| Formula | Symmetry | System | Functional | Result | lab value |
|---|---|---|---|---|---|
| CsCl-type YRh | - | -2.25% uniaxial deformation along [001] | PET-OMAD-S (machine-learned potential) | volume 19 Å³ per atom | unstrained YRh (Pm-3m): volume 19.77 Å³/atom (diffraction) |
| Sr$_{4}$As$_{2}$O | I4/mmm | +3% uniaxial deformation along [110] | DFT-PBEsol | energy relative to the unstrained cell 5.748 meV/atom; uniaxial stress, positive in tension 2.277 GPa | - |